Simulation summary

Formula, Symmetry, System, Theory, Remark, Result, experimental value
Ni5Al, Pmmn, -, HSEsol, -, density of states within about 0.4 eV of the Fermi level 0.399 states/eV per atom; spin polarisation near the Fermi level -31.96 %; largest spin moment on one atom 0.783 μB, -
boron disulfide, P21/c, "Si-for-B substitution (SiB) (site 1 of 2), site fraction 1/16", PBE0, -, theoretical widest gap near the Fermi level 1.868 eV; theoretical gap between filled and empty levels 1.642 eV; net spin moment of the cell 1 μB; largest spin moment on one atom 0.147 μB, -
La2ZrPd9, P4/mmm, "neutral La vacancy defect (VLa), vs. pure elements, 24 atoms/cell", vdW-DF-cx, doubtful: it includes the strain energy of another functional's geometry, formation energy 5.56 eV, -
Pt3Cu2Al10, I4/mmm, "Zn-for-Cu substitution (ZnCu), site fraction 1/4", HISS, -, density of states within about 0.4 eV of the Fermi level 0.300 states/eV per atom, -
Rb2MgCl2I2, I4/mmm, "(100) surface, 7.6 Å film", HISS+SOC, -, electron affinity 1.79 eV, -
Ti4CrAlC2, P-6m2, "(11-20) slab, thickness t = 7.5 Å", r²SCAN, "doubtful: the cells may be in different spin or electronic states, so their differences needn't come from the stated change", surface energy 2.24 J/m2, -
Zr4AlN2, Cmcm, "neutral O interstitial, 28-atom cell", HSEsol, -, density of states within about 0.4 eV of the Fermi level 0.305 states/eV per atom, -
Sc3RuCoGa4, P3, "Al substituting for Ga (4-fold site), 1 in 12", HSE, -, substitution energy -0.01 eV, -
Sn3Ge7Si2, P3m1, "neutral Ge-on-Sn antisite defect (GeSn) (next to 1 Si and 3 Sn), 36-atom supercell", vdW-DF-cx, doubtful, density of states within about 0.4 eV of the Fermi level 0.131 states/eV per atom, -
HfTa2Nb2, R-3m, -, MGGAC, -, density of states within about 0.4 eV of the Fermi level 1.293 states/eV per atom, -
vanadium, Fd-3m, -, HSE, -, theoretical band gap 0.00 eV, "V (Im-3m): band gap 0 eV (a metal, no gap)"
Cs3Rb3Bi2, P3m1, "(11-20) slab, thickness t = 16.1 Å", GGA-PBEsol, doubtful, work function 2.21 eV, -
FePtCu, Imm2, "(110) surface, 8.6 Å film", HISS, -, net magnetic moment 1.21 μB/atom, -
CuAgMnSiS4, I-4, -, LDA+U+SOC, -, net magnetic moment 0.62 μB/atom, -
GeCu2O4, C2/c, "Fe-for-Cu substitution (FeCu), site fraction 1/8", r²SCAN, -, lattice constant a 7.966 Å; lattice constant b 7.957 Å; lattice constant c 6.189 Å; mean distance from the doped site to its 4 nearest neighbours 2.000 Å; change in volume per atom -1.860 %, -
Cd2Hg2ZnTe5, I-4m2, "(100) slab, thickness t = 6.8 Å", r²SCAN, -, theoretical smallest direct gap 1.238 eV, -